- phenacite-type germanium(IV) nitride, (0001) biaxial strain, ε∥ = +1.5%, ε⊥ = 0: PBE+D3(BJ) (remark: doubtful: it includes the strain energy of another functional's geometry) energy relative to the unstrained cell 3.511 meV/atom
- ScGaP2O8 (P-4, tetragonal), biaxial ε∥ = +2%, (001) plane: r2SCAN computed band gap 5.7 eV
- PbVO3 (P4mm, tetragonal), ferromagnetic (110) sheets with alternating magnetization: PBEsol volume 13 Å³/atom [experiment: PbVO3 (P4mm): volume = 13.53 Å³/atom (300 K, diffraction)]
- Ni8CO (P4/mmm, tetragonal), spin polarisation off: PBEsol volume 10 Å³/atom
- TiTaGe2Si2 (F222), -1.5% uniaxial strain along [100]: r2SCAN longest distance from Si to its first shell of neighbours 3.323 Å, mean transverse strain 0.242 %
- KLi2CuO2 (I4mm, tetragonal): MS2 (remark: doubtful: it includes the strain energy of another functional's geometry) formation energy -1.3 eV/atom
- hcp iridium (P6_3/mmc, hexagonal): AM05 (remark: doubtful: it includes the strain energy of another functional's geometry) energy relative to the fcc structure 83.62 meV/atom
- GaAl3N4 (P-43m), +0.8% biaxial strain in the (001) plane: PBEsol lowest optical phonon at the zone centre (negative if imaginary) 242.7 cm⁻¹, mean electronic relative permittivity 4.924, long-wavelength refractive index (mean over directions) 2.219, birefringence (extraordinary less ordinary index) 0.002
- ordered AlP0.6As0.4 (I-4m2, tetragonal): PET-OMAD-S+D3(BJ) (machine-learned potential) lowest optical phonon at the zone centre (negative if imaginary) 71.08 cm⁻¹
- ordered Hf0.5Zr0.5O2 (P-4m2, tetragonal), biaxial ε∥ = -0.75%, (001) plane: PBE volume 11 Å³/atom
- HgSiO3 (C2/m, monoclinic): PBEsol electron effective mass 0.22 m_e
- MgScSe2I (I-4m2, tetragonal): optB86b-vdW volume 29 Å³/atom
- Mg2ZnO3 (Immm): MACE-MPA-0 (machine-learned potential) volume 10 Å³/atom
- BiGaO3 (C2/m, monoclinic), +1.6% [001] uniaxial strain: HSE06@PBE computed band gap 2.8 eV
- CuGaO2 (P3m1), at 4 GPa: PBE magnetic moment 0.0 μB/atom
- SnGe2Si3N8 (Pm), -1% uniaxial strain along [001]: PET-OMat-S (machine-learned potential) volume 12 Å³/atom
- RbInCuN2 (P-4m2): LDA density of states within about 0.2 eV of the Fermi level 0.534 states/eV per atom, spin polarisation near the Fermi level -10.08 %, largest spin moment on one atom 0.324 μB
- As2SeTe2, sheet, with the lattice vectors of Sb2SeTe2: PBE computed smallest direct gap 0.903 eV
- CoRu (R-3m, rhombohedral), with the lattice vectors of CoFe: r2SCAN density of states within about 0.2 eV of the Fermi level 1.111 states/eV per atom, mean Fermi velocity 4.810 10⁵ m/s, spin polarisation near the Fermi level -20.56 %, largest spin moment on one atom 1.302 μB
- PtWSe4 (P2/m, monoclinic), pressurized to 2 GPa: LDA density of states within about 0.2 eV of the Fermi level 0.553 states/eV per atom
- BC8 elemental silicon, (001) biaxial strain, ε∥ = +3%, ε⊥ = 0: PET-MAD-S 1.6 (machine-learned potential) (remark: without LO-TO splitting) highest zone-center phonon 423 cm-1 [experiment: unstrained Si (Fd-3m): highest zone-centre phonon = 520.9 cm⁻¹ (Raman)]
- α-GeTe (R3m), +2% biaxial strain in the (0001) plane, other dimensions held: PET-OMat-S (machine-learned potential) (remark: without LO-TO splitting) highest zone-center phonon 145 cm-1 [experiment: unstrained GeTe (R3m): highest zone-centre phonon = 123 cm⁻¹ (Raman)]
- Li6PBi (P-6m2, hexagonal), biaxial ε∥ = +1.5%, (0001) plane: GW (G₀W₀@PBE) computed band gap 0.9 eV
- rock-salt lanthanum monoarsenide (Fm-3m, cubic): PBE (remark: without LO-TO splitting) highest zone-center phonon 121 cm-1
- Mg2PBr (R3m, rhombohedral): PBE+D3 volume 27 Å³/atom
- Ba2ScTaO6 (P4/mmm, tetragonal): SevenNet-0 (machine-learned potential) bulk modulus 140 GPa
- NiCu8Sb3 (I-4m2, tetragonal), +1% [001] uniaxial strain: PET-MAD-S 1.6 (machine-learned potential) volume 14 Å³/atom
- HfSiN2 (P4/mmm, tetragonal): WC density of states within about 0.2 eV of the Fermi level 0.400 states/eV per atom, mean Fermi velocity 7.453 10⁵ m/s
- Cu2InGaO4 (C2/m), at 7.5 GPa: AM05 electron effective mass 0.47 m_e
- NaLaZr2O6 (P4/mmm): MACE-MPA-0 (machine-learned potential) volume 14 Å³/atom
- TaV3O8 (Amm2, orthorhombic): LDA density of states within about 0.4 eV of the Fermi level 0.474 states/eV per atom, spin polarisation near the Fermi level 56.35 %, largest spin moment on one atom 1.085 μB
- K2SeBr6 (potassium hexabromoselenate(IV)) (Fm-3m, cubic), -2% [111] uniaxial strain: MACE-MPA-0+D3(BJ) (machine-learned potential) volume 32 Å³/atom [experiment: unstrained K2SeBr6 (Fm-3m): volume = 30.91 Å³/atom (diffraction)]